Q: What does r²SCAN+rVV10 give for trigonal RbLiPaBr6 [P-31c, No. 163]?
A: The calculated band gap is 1.26 eV.

Task: estimate the HSE result for AgMnPtO6 [C2/c].
Answer: calculated band gap 0.00 eV

Task: estimate the HSE result for rhombohedral Rb4BiNp3Te8 [R-3m, No. 166].
Answer: calculated band gap 1.79 eV

Q: What does r²SCAN give for LaZr2Cu [P4mm]?
A: The calculated band gap is 0.00 eV.

Q: What does HSE give for monoclinic Bi3InTe4 [Pm, No. 6]?
A: The calculated band gap is 0.00 eV.

Q: What does HSE give for monoclinic RbKIn2Cl4 [P2/m, No. 10]?
A: The calculated band gap is 3.55 eV.

Q: What does r²SCAN give for hexagonal Y3Mg3PtCu2 [P-62m, No. 189]?
A: The calculated band gap is 0.00 eV.

Q: What does HSE give for monoclinic AgPdF6 [Cc, No. 9]?
A: The calculated band gap is 2.38 eV.

Q: What does r²SCAN give for Sr3YIr8 [R3m]?
A: The calculated band gap is 0.00 eV.

Task: estimate the r²SCAN result for monoclinic V2RuRh [C2/m, No. 12].
Answer: calculated band gap 0.00 eV

As measured, LaVO4 (P21/c) has an optical gap of 3.4 eV (roughly, from a Tauc plot that assumes an indirect gap, at room temperature, by diffuse reflectance, on a polycrystal).
Q: What does GW (G0W0 from r²SCAN) give for monoclinic lanthanum vanadate [P2_1/c, No. 14]?
A: The calculated band gap is 5.72 eV.

Q: What does HSE give for orthorhombic FrZnNiF6 [Imma, No. 74]?
A: The calculated band gap is 2.94 eV.

Q: What does HSE give for monoclinic Ba2PmMoO6 [C2/m, No. 12] (remark: 4f levels left out)?
A: The calculated band gap is 1.25 eV.

Q: What does r²SCAN give for Mg3Ir2PtIn3 [P-62m]?
A: The calculated band gap is 0.00 eV.

Task: estimate the HSE result for triclinic Na6GaAs3 [P-1, No. 2].
Answer: calculated band gap 1.33 eV

Task: estimate the r²SCAN result for orthorhombic Na2AlF5 [Cmcm, No. 63].
Answer: calculated band gap 7.34 eV

Q: What does HSE give for Cs6AlSb3 [P21/m]?
A: The calculated band gap is 1.25 eV.

Q: What does HSE give for monoclinic rubidium bismuth molybdate [P2_1/c, No. 14]?
A: The calculated band gap is 4.06 eV.

Task: estimate the HSE result for PrP3O9·3H2O [P-6] (remark: 4f levels left out).
Answer: calculated band gap 7.36 eV

Task: estimate the HSE result for rhombohedral KAg2VCl6 [R3, No. 146].
Answer: calculated band gap 2.35 eV

Task: estimate the HSE result for monoclinic PrSm3S6 [P2_1/m, No. 11] (remark: 4f levels left out).
Answer: calculated band gap 1.78 eV

Task: estimate the HSE result for monoclinic CsCu2ICl2 [P2_1/m, No. 11].
Answer: calculated band gap 3.59 eV

Q: What does HSE give for orthorhombic Cs3ScAs2 [Ibam, No. 72]?
A: The calculated band gap is 1.27 eV.

Task: estimate the HSE result for triclinic C14H4S12 [P-1, No. 2].
Answer: calculated band gap 1.98 eV